DFT results

KNa4Cl5 [R-3m]
functional: r²SCAN
mean atomic volume: 23.7 A^3/atom

trigonal LiIr2Zn [P-3m1, no. 164]
functional: r²SCAN
mean atomic volume: 13.7 A^3/atom

monoclinic Hf2N2Po [C2/c, no. 15]
functional: r2SCAN+rVV10
mean atomic volume: 18.9 A^3/atom

CsAs4O6I [P6/mmm]
functional: optB86b-vdW
mean atomic volume: 19.8 A^3/atom

AcOF [R-3m]
functional: r2SCAN+rVV10
mean atomic volume: 17.6 A^3/atom

orthorhombic Ba8Ge8H3 [Cmm2, no. 35]
functional: r2SCAN+rVV10
mean atomic volume: 27.8 A^3/atom

monoclinic iridium trifluoride (IrF3) [C2/m, no. 12]
functional: r2SCAN+rVV10
mean atomic volume: 13.3 A^3/atom
lab value: IrF3 (R-3c): volume = 12.13 Å³/atom (diffraction)

Al(CN)3 [Fm-3m]
functional: r2SCAN+rVV10
mean atomic volume: 20.0 A^3/atom

orthorhombic CaAu12Pb3Bi2 [Imm2, no. 44]
functional: r²SCAN
mean atomic volume: 21.5 A^3/atom

tetragonal thorium tetraboride (ThB4) [P4/mbm, no. 127]
functional: GGA-PBE
mean atomic volume: 10.8 A^3/atom
lab value: volume = 10.83 Å³/atom (diffraction)

K3BiSe3 [P213]
functional: r2SCAN+rVV10
mean atomic volume: 32.5 A^3/atom
lab value: volume = 32.79 Å³/atom (100 K, diffraction)

cubic Ba2PdAu [Fm-3m, no. 225]
functional: r²SCAN
mean atomic volume: 30.2 A^3/atom

K4Y3Cu3S8 [C2/m]
functional: r²SCAN
mean atomic volume: 23.5 A^3/atom

cubic Dy6Ni16Si7 [Fm-3m, no. 225]
functional: r²SCAN
mean atomic volume: 13.7 A^3/atom

matlockite-type strontium fluorobromide [P4/nmm, no. 129]
functional: r²SCAN
mean atomic volume: 22.0 A^3/atom

tetragonal Zr8N5 [P-4m2, no. 115]
functional: r²SCAN
mean atomic volume: 15.0 A^3/atom